DFT results

compound & symmetry & system & theory & atomic volume [A^3/atom] & experiment \\
\hline
CuGaW₂O₈ & P2 & (001) in-plane biaxial strain of +1.5% & PET-MAD-S 1.6+D3(BJ) (machine-learned potential) & 11 & - \\
rutile SnO2 & P42/mnm & - & DFT-LDA & 12 & volume 11.92 Å³/atom (diffraction) \\
NaMgAs & P4/nmm & P = 0.5 GPa & DFT (PBE) & 23 & NaMgAs (P4/nmm) at ambient pressure: volume 23.26 Å³/atom (diffraction) \\
Zn₇S₆Se & Imm2 & - & DFT-LDA & 19 & - \\
WTiC₂ & R3̄m & - & DFT (PBE) & 10 & - \\
ordered Na₀.₅Li₁.₅S & Fd3̄m & - & DFT-LDA & 16 & - \\
GeTiSe₄ & Cmmm & - & BLYP & 26 & - \\
LaYAl₂O₆ & P4/mmm & - & LAK & 11 & - \\